Formula & Symmetry & System & Theory & Result & experimental value \\
\hline
Al₂Cu & I4/mmm & - & GGA-PBEsol & electronic density of states near the Fermi level (within about 0.2 eV) 0.345 states/eV per atom; mean carrier speed at the Fermi energy 11.41 10⁵ m/s; Voigt–Reuss–Hill shear modulus 21.82 GPa; Young's modulus (Voigt–Reuss–Hill average) 61.20 GPa; relative energy vs. the I4/mcm polymorph 78.39 meV/atom; ν (Hill average) 0.403 & Al2Cu (I4/mcm): shear modulus = 41.4 GPa (4.2 K, ultrasonic pulse-echo), Young's modulus = 110 GPa, Poisson's ratio = 0.34 (4.2 K, ultrasonic pulse-echo) \\
UNi₂P₂ & I4/mmm & uniaxial strain ∥ [110]: +2.25% & HSE06 hybrid DFT & electronic density of states near the Fermi level (within about 0.2 eV) 0.285 states/eV per atom; spin polarisation near the Fermi level 22.66 %; maximum local spin moment 2.042 μ_B & - \\
Cu₂GeS₃ & Imm2 & (100) biaxial strain, ε = +4.5% & optB88-vdW & electronic density of states near the Fermi level (within about 0.2 eV) 0.066 states/eV per atom & - \\
VW₈ & I4/mmm & under +5.4% shear between [100] and [001] & BEEF-vdW & electronic density of states near the Fermi level (within about 0.2 eV) 0.410 states/eV per atom; strain energy Es 19.50 meV/atom; σ_shear 7.345 GPa & - \\
Ni₄Pt₄Cu & I4/mmm & biaxially strained by +3% in the (110) plane, cell otherwise fixed & GGA-PBEsol & electronic density of states near the Fermi level (within about 0.2 eV) 1.709 states/eV per atom; spin polarisation near the Fermi level -59.04 %; maximum local spin moment 0.687 μ_B; strain energy Es 32.90 meV/atom; half-trace of the in-plane stress tensor (compression negative) 12.79 GPa & - \\
W₂Pt₄Ni₃ & C2/m & uniaxial strain ∥ [100]: +1.2% & GGA-PBEsol & electronic density of states near the Fermi level (within about 0.2 eV) 0.469 states/eV per atom; strain energy Es 1.738 meV/atom; tension-positive uniaxial stress 3.414 GPa & - \\
Co₆N & P3̄1m & AFM, alternating (0001) planes & GGA-PBEsol & electronic density of states near the Fermi level (within about 0.2 eV) 2.138 states/eV per atom; maximum local spin moment 0.684 μ_B; energy relative to the ferromagnetically initialized state 118.4 meV per Co atom & - \\
ordered YSi₀.₅Ge₀.₅ & Amm2 & - & MS1 & electronic density of states near the Fermi level (within about 0.2 eV) 0.460 states/eV per atom; mean carrier speed at the Fermi energy 4.848 10⁵ m/s & - \\
C15 NbCo₂ & - & uniaxial strain ∥ [111]: -1.2% & HSE06 hybrid DFT & electronic density of states near the Fermi level (within about 0.2 eV) 0.787 states/eV per atom & - \\
Ge3Se2S & Amm2 & - & DFT-LDA & electronic density of states near the Fermi level (within about 0.2 eV) 0.079 states/eV per atom & - \\
β-W-type Nb₃In & - & (001) biaxial strain, ε = -1% & GGA-PBEsol & electronic density of states near the Fermi level (within about 0.2 eV) 1.508 states/eV per atom; strain energy Es 2.923 meV/atom; half-trace of the in-plane stress tensor (compression negative) -2.654 GPa & - \\
W₂RuNi₂Si₄ & P3m1 & - & r2SCAN meta-GGA & electronic density of states near the Fermi level (within about 0.2 eV) 0.408 states/eV per atom; Voigt–Reuss–Hill shear modulus 74.03 GPa; Young's modulus (Voigt–Reuss–Hill average) 197.2 GPa; stiffness matrix element C11 298.8 GPa; stiffness matrix element C12 152.2 GPa; stiffness matrix element C13 141.5 GPa & - \\
Ru₃Co₄Ga & P4/mmm & - & WC & electronic density of states near the Fermi level (within about 0.2 eV) 1.339 states/eV per atom & - \\
Ta₄C₅ & I4/m & - & GGA-PBEsol & electronic density of states near the Fermi level (within about 0.2 eV) 0.386 states/eV per atom & - \\
Ag & Im3̄m & +3.6% [001] uniaxial strain, lateral dimensions fixed & SCC-DFTB (tight binding) & electronic density of states near the Fermi level (within about 0.2 eV) 0.355 states/eV per atom; mean carrier speed at the Fermi energy 11.42 10⁵ m/s; strain energy Es 6.415 meV/atom; tension-positive uniaxial stress 3.302 GPa & - \\
Zr₅Bi & Cmmm & - & BEEF-vdW & electronic density of states near the Fermi level (within about 0.2 eV) 1.166 states/eV per atom & - \\
Ni5Pd & P4/mmm & spins ferromagnetic & GGA-PBEsol & electronic density of states near the Fermi level (within about 0.2 eV) 1.664 states/eV per atom; spin polarisation near the Fermi level -78.28 %; maximum local spin moment 0.698 μ_B & - \\
Ti5Zn2Al & I4/mmm & - & HSE06 hybrid DFT & electronic density of states near the Fermi level (within about 0.2 eV) 0.673 states/eV per atom; Voigt–Reuss–Hill shear modulus 62.73 GPa; Young's modulus (Voigt–Reuss–Hill average) 159.7 GPa; stiffness matrix element C11 180.3 GPa; stiffness matrix element C12 88.24 GPa; stiffness matrix element C13 87.25 GPa & - \\
ScPd₅Sb & P4/mmm & - & DFT-LDA & electronic density of states near the Fermi level (within about 0.2 eV) 0.230 states/eV per atom & - \\
IrCo₂Cu₂Al & Imm2 & under an applied pressure of 12 GPa & r2SCAN meta-GGA & electronic density of states near the Fermi level (within about 0.2 eV) 0.709 states/eV per atom; spin polarisation near the Fermi level -44.37 %; maximum local spin moment 1.722 μ_B & - \\
YFeC₂ & Amm2 & - & PBEsol+SOC & electronic density of states near the Fermi level (within about 0.2 eV) 0.580 states/eV per atom; maximum local spin moment 0.786 μ_B; maximum absolute m_orb over all atomic sites 0.025 μ_B & - \\
Ta₄VTi₅ & P4/mmm & at the lattice parameters of Ta₄VMn₅ & GGA-PBEsol & electronic density of states near the Fermi level (within about 0.2 eV) 1.476 states/eV per atom & - \\
UPdSn & P6/mmm & - & DFT-LDA & electronic density of states near the Fermi level (within about 0.2 eV) 1.986 states/eV per atom & - \\
Mg₃La₃Pt₂Li & P6̄2m & - & GGA-PBEsol & electronic density of states near the Fermi level (within about 0.2 eV) 0.705 states/eV per atom & - \\